r²SCAN predicts that NbIr3 [Pm-3m] (+3% uniaxial strain along [110], other dimensions held) (remark: without LO-TO splitting) has a highest zone-center phonon of 170 cm-1.
B3LYP+SOC gives IrN2 [P21/c] (+1.5% uniaxial strain along [100]) (remark: without LO-TO splitting) a highest zone-center phonon of 888 cm-1.
GGA-PBEsol predicts that Cs2KCo3Se6 [C2/m] (biaxial ε∥ = -1.2%, (100) plane) (remark: without LO-TO splitting) has a highest zone-center phonon of 271 cm-1.
r²SCAN predicts that SrPbSb2O4Cl2 [Amm2] (remark: without LO-TO splitting) has a highest zone-center phonon of 593 cm-1.
r²SCAN predicts that MgZn4Se5 [I-4m2] (-4.5% biaxial strain in the (001) plane) (remark: without LO-TO splitting) has a highest zone-center phonon of 365 cm-1.
PET-OMAD-S+D3(BJ) (machine-learned potential) gives In4GaAlP6 [P3m1] (remark: without LO-TO splitting) a highest zone-center phonon of 439 cm-1.
HSE gives MgAuZn2 [I4/mmm] (in the unit cell of MgPdZn2) (remark: without LO-TO splitting) a highest zone-center phonon of 286 cm-1.
HSE gives Fr2CuCl5 [P4/mmm] (remark: without LO-TO splitting) a highest zone-center phonon of 305 cm-1.
GGA-PBEsol predicts that MgIrSb [F-43m] (remark: without LO-TO splitting) has a highest zone-center phonon of 260 cm-1.
PET-OMat-S (machine-learned potential) gives WCo3Al2 [P4/mmm] (biaxial ε∥ = -1.5%, (001) plane) (remark: without LO-TO splitting) a highest zone-center phonon of 378 cm-1.
HISS gives Cu2AlBS4 [I-4] (+1.6% biaxial strain in the (001) plane, other dimensions held) (remark: without LO-TO splitting) a highest zone-center phonon of 643 cm-1.
MACE-MPA-0 (machine-learned potential) predicts that MgCd3O4 [Pmmm] (remark: without LO-TO splitting) has a highest zone-center phonon of 465 cm-1.
SevenNet-l3i5 (machine-learned potential) predicts that TiCuGeSi [P4/nmm] (remark: without LO-TO splitting) has a highest zone-center phonon of 315 cm-1.
PET-MAD-S 1.6 (machine-learned potential) predicts that Y3Au2Si [P4/mmm] (remark: without LO-TO splitting) has a highest zone-center phonon of 247 cm-1.
r²SCAN gives TaZr2Mn [Immm] (in the unit cell of TaNb2Mn) (remark: without LO-TO splitting) a highest zone-center phonon of 287 cm-1.
r²SCAN predicts that PbO2 [I4/m] (remark: without LO-TO splitting) has a highest zone-center phonon of 628 cm-1. Experimentally, PbO2 (P42/mnm) has a highest zone-centre phonon of 653 cm⁻¹ (Raman).
MACE-MPA-0 (machine-learned potential) gives Ag3BiS4 [C2/m] (remark: without LO-TO splitting) a highest zone-center phonon of 253 cm-1.
GGA-PBEsol gives Ag2InGaSe4 [I-4] (remark: without LO-TO splitting) a highest zone-center phonon of 233 cm-1.
GGA-PBEsol gives cubic In2O3 (biaxial ε∥ = +3%, (111) plane) (remark: without LO-TO splitting) a highest zone-center phonon of 595 cm-1. In the lab, unstrained In2O3 (cubic bixbyite, Ia-3) shows a highest zone-centre phonon of 628 cm⁻¹ (powder, 300 K, Raman scattering).
MACE-MPA-0 (machine-learned potential) gives AlB2-type CrB2 [P6/mmm] (remark: without LO-TO splitting) a highest zone-center phonon of 917 cm-1.
GGA-PBEsol gives SrGa2O4 [P21/m] (remark: without LO-TO splitting) a highest zone-center phonon of 605 cm-1.
r²SCAN predicts that HfZrIn [P4/nmm] (biaxial ε∥ = -2.4%, (110) plane) (remark: without LO-TO splitting) has a highest zone-center phonon of 206 cm-1.
GGA-PBEsol predicts that NiZrF6 [R-3] (remark: without LO-TO splitting) has a highest zone-center phonon of 656 cm-1.
r²SCAN gives Sn2Cd3S2Te3 [R-3m] (remark: doubtful: the cell's symmetry or starting geometry may have kept it from a lower structure; without LO-TO splitting) a highest zone-center phonon of 205 cm-1.